* LaIrSi3 [I4mm], -2.25% (110) biaxial strain: AM05 density of states N(E) averaged over approximately EF ± 0.2 eV 0.320 states/eV per atom, E_strained − E_unstrained 14.21 meV atom⁻¹, mean in-plane stress σ∥ (positive = tensile) -5.733 GPa
* In6Sb5Bi [P-4m2]: PET-OMAD-S (machine-learned potential) G_Hill 21.40 GPa, Young's modulus (Voigt–Reuss–Hill average) 55.31 GPa, elastic tensor component C11 77.59 GPa, elastic tensor component C12 21.98 GPa, elastic tensor component C13 34.83 GPa, elastic tensor component C33 60.70 GPa
* MgCdHf2O6 [R3]: PBE0@PBE calculated Eg (direct) 6.140 eV
* Cd3BeS3Se [R3m], +3% [1-100]/[11-20] shear strain: HSE06@PBE calculated VBM–CBM gap 2.35 eV
* HgZn2SeTe2 [P3m1]: GGA-PBEsol minimum optical phonon frequency ω_min at the Γ point (imaginary modes negative) 24.13 1/cm
* Sn2Ge5Si [P3m1]: DFT-LDA calculated VBM–CBM gap 0.00 eV
* Ag [Im-3m]: GGA-PBEsol density of states N(E) averaged over approximately EF ± 0.2 eV 0.279 states/eV per atom, average electron speed at the Fermi level 13.75 10⁵ m/s, E − E(R-3m) 29.50 meV atom⁻¹
* YNbO4 [P-4m2], under an applied pressure of 3 GPa: GGA-PBEsol average volume per atom 11.1 Å³/atom; vs lab value: YNbO4 (C2/c) at ambient pressure: volume 12.36 Å³/atom (diffraction)